Simulation summary

With r²SCAN, we obtain for CeTaSbO (P4/nmm) (remark: doubtful: the cell isn't fully relaxed) a theoretical band-gap energy of 0.00 eV.

Calculations on BaSrSe2O6 (R-3) (+1.5% uniaxial strain along [1-100]) with r²SCAN yield a cell volume per atom of 18.0 Å³/atom.

Calculations on Sc2O2S (Immm) with MACE-MPA-0 (machine-learned potential) yield a ΔE_f of -3.12 eV atom⁻¹. Measurements on Sc2O2S (hexagonal, P63/mmc) find a formation enthalpy of -1828 kJ/mol (298 K).

With PBEsol0, we obtain for α-BiFeO3 a theoretical band-gap energy of 4.18 eV.

With r²SCAN, we obtain for Ga4P3Sb (Amm2) (on the lattice of In4P3Sb) a lowest optical phonon frequency at Γ (imaginary shown as negative) of 67.19 1/cm.

Calculations on Cs3La3S3Te2Se (Cm) with SevenNet-0 (machine-learned potential) yield a cell volume per atom of 37.4 Å³/atom.

With PET-OMAD-S (machine-learned potential), we obtain for BeCdSSe (Pmm2) a lowest optical phonon frequency at Γ (imaginary shown as negative) of 82.68 1/cm.

With Stillinger-Weber (force field), we obtain for CdHg3SSeTe2 (Cm) (remark: without LO-TO splitting) a highest Γ-point phonon frequency of 329 1/cm.

With GGA-PBEsol, we obtain for LiPbF3 (R3m) a theoretical band-gap energy of 4.13 eV.

Calculations on L21 MnFe2Si (+0.8% (110) biaxial strain) with PET-OMat-S (machine-learned potential) yield a cell volume per atom of 11.0 Å³/atom. In the lab, unstrained MnFe2Si (Fm-3m) shows a volume of 10.92 Å³/atom (diffraction).

With MACE-MPA-0 (machine-learned potential), we obtain for D022 NbAl3 (-1.6% (110) biaxial strain) an E_strained − E_unstrained of 10.85 meV/atom and a direction-averaged in-plane stress σ_ip (positive for tension) of -7.313 GPa.

Calculations on V4SiSe8 (F-43m) with PET-OMat-S (machine-learned potential) yield a ΔE_f of -0.67 eV atom⁻¹.

With OFR2, we obtain for fluorite-type PtSn2 (-2.4% (110) biaxial strain) an average DOS within approximately ±0.2 eV of the Fermi level of 0.335 states/eV per atom, a mean Fermi speed of 8.489 10⁵ m/s, an E_strained − E_unstrained of 11.09 meV/atom and a direction-averaged in-plane stress σ_ip (positive for tension) of -2.863 GPa.

Calculations on Sn2Bi2Te4S (Cm) with HSE06 yield a theoretical band-gap energy of 0.00 eV.

With r²SCAN, we obtain for ordered In0.5Al0.5N (R3m) a cell volume per atom of 12.9 Å³/atom.

With HSEsol, we obtain for NbRu4Zn2Ge (P4/mmm) a cell volume per atom of 13.5 Å³/atom.